Task: estimate the r2SCAN result for C1 Lu3 [Immm].
Answer: lowest optical-branch frequency at the BZ center (negative for an imaginary mode) 90.62 cm-1

Q: What does HSE06 give for Fe3Ge [Fm-3m] (-1.2% uniaxial strain along [111])?
A: The near-Fermi-level density of states (DOS, window half-width ≈ 0.2 eV) is 0.374 states/eV per atom, the spin polarization P close to the Fermi level is -39.12 %, the maximum atom-resolved spin moment is 2.977 μB, the energy relative to the unstrained structure is -41.28 meV atom⁻¹ and the uniaxial normal stress (compression negative) is 4.331 GPa.
Measurements on unstrained Fe3Ge (Pm-3m) find an ordered moment of 2.2 μB (for Fe, magnetization and Mossbauer spectroscopy).

Task: estimate the r2SCAN result for AlSb (aluminum antimonide) [F-43m] (+0.75% shear, axes [110] and [001]).
Answer: lowest optical-branch frequency at the BZ center (negative for an imaginary mode) 313.2 cm-1

Q: What does WC give for O4 Sb1 Sc1 [Cmmm] (+0.8% [010] uniaxial strain)?
A: The theoretical smallest direct gap is 1.398 eV.

Task: estimate the OFR2 result for Ti2 W5 [R-3m].
Answer: theoretical band gap 0.0 eV

Q: What does DD-RSH-CAM give for Ag1 I3 Mg1 [R-3]?
A: The theoretical band gap is 4.6 eV.

Q: What does HSEsol+SOC give for Ag1 Cs1 O2 [C2/c] (remark: doubtful)?
A: The effective mass of electrons is 1.90 mₑ.

Q: What does SevenNet-0 (machine-learned potential) give for PbSiTeO6 [P312] (remark: without LO-TO splitting)?
A: The highest Γ-point phonon frequency is 693 cm-1.

Task: estimate the rev-vdW-DF2 result for Ag1 Na2 P1 [Cmcm] (remark: doubtful).
Answer: effective mass of electrons 0.26 mₑ

Task: estimate the r2SCAN result for B2 Fe3 Pd1 [Fmm2].
Answer: net magnetization 1.3 Bohr magnetons per atom

Q: What does PET-MAD-S 1.6 (machine-learned potential) give for Ba1 Ga2 Sr1 [P4/mmm]?
A: The modulus of rigidity (Hill average) is 22.02 GPa, the Young's modulus E in the Hill approximation is 53.66 GPa, the elastic stiffness constant C11 is 51.02 GPa, the elastic stiffness constant C12 is 20.82 GPa, the elastic stiffness constant C13 is 20.60 GPa and the elastic stiffness constant C33 is 60.40 GPa.

Task: estimate the r2SCAN+D3(BJ) result for MgTe (magnesium telluride) [R-3m] (-1% [11-20] uniaxial strain) (remark: without LO-TO splitting).
Answer: highest Γ-point phonon frequency 263 cm-1

Q: What does rSCAN give for Ag1 Al1 Br6 Rb2 [Fm-3m] (remark: doubtful: it includes the strain energy of another functional's geometry)?
A: The formation energy per atom is -1.5 eV atom⁻¹.

Q: What does EAM (force field) give for TiCu2 [P6/mmm]?
A: The atomic volume is 14 Å³ per atom.

Q: What does HSE06 give for Cd1 Hg3 S5 Zn1 [R3m] (under 1.5 GPa pressure)?
A: The theoretical smallest direct gap is 0.960 eV.

Q: What does r2SCAN give for Ag7 Cu1 Ge1 [Imm2]?
A: The atomic volume is 17 Å³ per atom.

Task: estimate the r2SCAN result for In1 Ir1 Rh1 Zr1 [I-4m2].
Answer: ab-plane electron-phonon resistivity at 300 K 63.37 μΩ cm, ρc (phonon-limited, 300 K) 4.145 μΩ cm, dimensionless electron–phonon coupling λel-ph 0.190 and conduction-electron mean free path at 300 K 16.97 nm

Task: estimate the rVV10 result for W3MoS3Se5 [P3m1] (at 1.5 GPa) (remark: without LO-TO splitting).
Answer: highest Γ-point phonon frequency 399 cm-1

Q: What does HSE03 give for C1 Hf1 In1 Ta1 [P-6m2]?
A: The theoretical band gap is 0.0 eV.

Q: What does r2SCAN+rVV10 give for orthorhombic cobalt monophosphide?
A: The theoretical band gap is 0.0 eV.

Q: What does r2SCAN give for Ruddlesden-Popper Ba2ZrO4 ((001) in-plane biaxial strain of -4.5%, no out-of-plane cell relaxation)?
A: The energy relative to the unstrained structure is 72.22 meV atom⁻¹ and the avg. in-plane stress (+ = tension) is -17.23 GPa.

Task: estimate the HSE06 result for Pt1 Ti3 [P63/mmc].
Answer: theoretical band gap 0.0 eV
Experiment gives Pt1 Ti3 (Pm-3n) a band gap of 0 eV (a metal, no gap).

Q: What does r2SCAN give for Au2 K2 Mg1 Se4 Zn1 [C222]?
A: The mean bond length at the Zn site for 4-fold coordination is 2.507 Å.

Task: estimate the optB88-vdW result for N (nitrogen) [C2221].
Answer: atomic volume 19 Å³ per atom

Task: estimate the PBEsol result for Au1 Bi1 O1 S1 [Cmme].
Answer: formation energy per atom -0.7 eV atom⁻¹

Task: estimate the HSE06 result for Au2 K1 Na1 S2 [Amm2].
Answer: lowest optical-branch frequency at the BZ center (negative for an imaginary mode) 35.08 cm-1

Q: What does HSE06 give for Ag1 Cu1 In1 [P21/m] (lattice parameters set to CuInSn values)?
A: The theoretical band gap is 0.0 eV.

Q: What does PBEsol give for Cs1 O2 Y1 [R-3m]?
A: The elastic stiffness constant C13 is 34.31 GPa, the elastic stiffness constant C33 is 159.6 GPa, the elastic stiffness constant C44 is 28.04 GPa, the ν (Hill average) is 0.267, the polycrystalline P-wave velocity is 5.072 km s⁻¹ and the polycrystalline transverse sound velocity is 2.858 km s⁻¹.

Q: What does r2SCAN give for SrSi2 [P63/mmc]?
A: The theoretical band gap is 0.0 eV.
When SrSi2 (P4132) is measured, the band gap is 0.04 eV (infrared optical conductivity).

Task: estimate the r2SCAN+rVV10 result for As1 Pb1 Sb1 Zn1 [Cc].
Answer: atomic volume 29 Å³ per atom

Task: estimate the PBEsol result for delafossite YCuO2 [R-3m].
Answer: lowest optical-branch frequency at the BZ center (negative for an imaginary mode) 122.5 cm-1, orientation-averaged phonon thermal conductivity at 300 K 15.87 W/mK, in-plane (⊥ c) lattice thermal conductivity at 300 K 14.98 W/mK and directionally averaged lattice thermal conductivity at 300 K without isotope scattering 16.07 W/mK

Task: estimate the HISS result for Hg5 Se4 Te1 [R-3m].
Answer: atomic volume 24 Å³ per atom